SevenNet-l3i5 (machine-learned potential) gives CaLiZrIn in F-43m a bulk modulus of 46 GPa.
SG4 gives tetragonal Co1 Ni1 Ta4 in I422, #97 a volume of 15 Å³ per atom.
vdW-DF gives ZrSi2C3 in Imm2 a volume of 13 Å³ per atom.
r²SCAN+D3(BJ) gives trigonal Cl1 Sb1 Se1 in P3m1, #156 a lowest optical phonon at the zone centre (negative if imaginary) of 86.35 cm⁻¹.
WC gives tetragonal Au1 Ga1 Ni2 in P4/mmm, #123 (+2.4% biaxial strain in the (001) plane, other dimensions held) a density of states within about 0.2 eV of the Fermi level of 0.466 states/eV per atom, a mean Fermi velocity of 2.198 10⁵ m/s, an energy relative to the unstrained cell of 16.65 meV/atom and a mean in-plane stress, positive in tension of 8.380 GPa.
RPA@r²SCAN predicts that cubic Ge1 Li1 Os1 Ta1 in F-43m, #216 has a formation energy of -0.4 eV per atom.
optB86b-vdW predicts that tetragonal Mg4 Rb1 Sb3 in P4/mmm, #123 (at 8 GPa) has a volume of 25 Å³ per atom.
mBEEF gives AgReO4 in I-4 a volume of 30 Å³ per atom. Measurements on AgReO4 (I41/a) find a volume of 14.18 Å³/atom (297 K, diffraction).
DFT (PBEsol) predicts that triclinic La1 O4 Y1 in P1, #1 has a lowest optical phonon at the zone centre (negative if imaginary) of 121.7 cm⁻¹, a mean electronic relative permittivity of 4.375 and a long-wavelength refractive index (mean over directions) of 2.092.
r2SCAN meta-GGA gives orthorhombic chromium monoboride (+0.75% shear strain between [001] and [010]) a density of states within about 0.2 eV of the Fermi level of 0.605 states/eV per atom, a mean Fermi velocity of 3.615 10⁵ m/s, an energy relative to the unstrained cell of 0.340 meV/atom and a shear stress of 1.787 GPa.
HSE06 hybrid DFT gives Ru2Al3 in I4/mmm (-4.5% biaxial strain in the (110) plane) a calculated band gap of 0.0 eV.
EAM (force field) gives FeSi-type PtAl a volume of 15 Å³ per atom.
r2SCAN meta-GGA predicts that hexagonal Fe3Sn (-2.4% biaxial strain in the (0001) plane) has a lattice constant a of 5.351 Å, a lattice constant c of 4.411 Å, a density of 8.692 g/cm³, a mean distance to the nearest neighbour of 2.512 Å, a shortest distance from Sn to its first shell of neighbours of 2.678 Å and a longest distance from Sn to its first shell of neighbours of 2.767 Å. As measured, unstrained Fe3Sn (Ni3Sn type (D0_19), P63/mmc) has a = 5.458, c = 4.361 Å (X-ray diffraction).
rVV10 predicts that 2H-tin disulfide (-1.6% biaxial strain in the (10-10) plane) (remark: without LO-TO splitting) has a highest zone-center phonon frequency of 316 cm⁻¹. In experiments on unstrained SnS2 (P-3m1), the highest zone-centre phonon is 339 cm⁻¹ (single crystal, room-temperature far-infrared reflectivity).
AM05 gives orthorhombic Al1 S1 Se1 Sn1 in Ima2, #46 a density of states within about 0.4 eV of the Fermi level of 0.295 states/eV per atom and an energy of mixing from AlSnS2 and AlSnSe2 in the I4/mcm structure of -0.156 meV/atom.
HSE06 hybrid DFT predicts that trigonal C3 Si1 Ti1 W1 in P3m1, #156 has a formation energy of 0.1 eV per atom.
r2SCAN meta-GGA predicts that tetragonal Be1 Ge1 N2 in I-42d, #122 has a mean electron effective mass of 0.37 electron masses.
HSE06 hybrid DFT gives tetragonal Ag1 B1 S2 in I-42d, #122 a highest zone-centre vibration of the computed cell of 673.2 cm⁻¹.
DFT-LDA predicts that tetragonal La1 Sc1 Se2 in P4/mmm, #123 has a volume of 24 Å³ per atom.
HSE06 hybrid DFT gives monoclinic ordered FrTlI1.5Br0.5 in Pm, #6 (-2% uniaxial strain along [001]) a volume of 51 Å³ per atom.
WC gives rhombohedral Na1 Sc1 Se1 Te1 in R3m, #160 a formation energy of -1.4 eV per atom.
PET-OMAD-S (machine-learned potential) predicts that CsKGa2S4 in I422 has a transverse speed of sound in a polycrystal of 2.025 km/s and an elastic Debye temperature of 229.5 K.
vdW-DF predicts that CdSn4Te5 in I4 has a formation energy of -0.3 eV per atom.
MACE-MPA-0 (machine-learned potential) gives orthorhombic Ag1 Na3 O2 in Ibam, #72 a volume of 15 Å³ per atom. In the lab, it shows a volume of 14.74 Å³/atom (diffraction).